DFT results

A (11-20) slab of rhombohedral calcium subnitride (Ca2N) [R-3m] (thickness t = 5.3 Å) was studied in r2SCAN+rVV10, where its density of states within about 0.2 eV of the Fermi level equals 0.573 states/eV per atom.
Within PBEsol, an atomically thin sheet of BiSb3Se2Te4 is found to have a lattice constant a of 4.183 Å, a lattice constant b of 7.251 Å and a height between the outermost atoms of 7.090 Å.
orthorhombic HfZr2TiN2 (hafnium zirconium titanium nitride) [Amm2] was studied in PBEsol, where its lattice constant a equals 3.198 Å, its lattice constant b equals 7.617 Å and its lattice constant c equals 7.213 Å.
A (11-20) slab of wurtzite aluminium nitride [P63mc] (thickness t = 4.7 Å) was studied in MACE-MPA-0 (machine-learned potential), where its surface energy equals 2.23 J/m2.
monoclinic CoNiGeSi [P21/m] was studied in PBE (remark: doubtful: it includes the strain energy of another functional's geometry), where its formation energy equals -0.31 eV/atom.
The (10-10) surface of Sc2GaN3 [P-3m1] (10.9 Å film) was studied in PBE, where its electron affinity equals 3.26 eV.
Within PET-OMat-S (machine-learned potential), a (100) slab of FeB-type titanium monosilicide [Pnma] (thickness t = 9.8 Å) is found to have a surface energy of 2.27 J/m2.
Experiment gives RbBSe3 (P21/c) a = 7.279, b = 12.385, c = 6.169 Å (X-ray diffraction, on the paper's own axes). RbBSe3 [P21/c] was studied in r2SCAN, where its lattice constant a equals 7.358 Å, its lattice constant b equals 12.50 Å, its lattice constant c equals 6.224 Å, its density equals 3.993 g/cm³, its mean distance to the nearest neighbour equals 2.354 Å and its β of the conventional cell equals 104.6 °.
A neutral aluminum-on-phosphorus antisite defect (next to 1 Al and 3 In) in trigonal InAl2P3 (indium aluminum phosphide) [P3m1] (cell size N_atoms = 24) was studied in PBEsol, where its calculated gap between filled and empty levels equals 0.000 eV.
Within PBE, a (001) slab of C49-titanium disilicide (thickness t = 7.1 Å) (remark: doubtful: it includes the strain energy of another functional's geometry) is found to have a surface energy of 1.67 J/m2.
A (111) slab of fcc elemental ruthenium (thickness t = 6.5 Å) was studied in RPBE (remark: doubtful: it includes the strain energy of another functional's geometry), where its surface energy equals 2.04 J/m2.
The (10-10) surface of NaLi2H3 [P-3m1] (13.1 Å film) was studied in HSE06@PBE, where its ionization energy equals 4.83 eV.
Tin at the arsenic position in trigonal ordered AlP0.5As0.5 [P3m1] (substitution level 1/9) was studied in PBE (remark: doubtful), where its substitution energy equals 2.48 eV.
Within PBE+D3(BJ), a neutral aluminum-site vacancy (site 5 of 5) in rhombohedral Al5N2PAs2 [R3m] (relative to the pure elements, supercell of 30 atoms) (remark: doubtful: it includes the strain energy of another functional's geometry) is found to have a formation energy of 2.58 eV.
rhombohedral intermetallic Cu4Al3 [R-3m] was studied in EAM (force field), where its volume equals 14.1 Å³/atom.
Within revPBE+D3(BJ), monoclinic SnGeS2Se2 [Cm] is found to have a volume of 21.6 Å³/atom.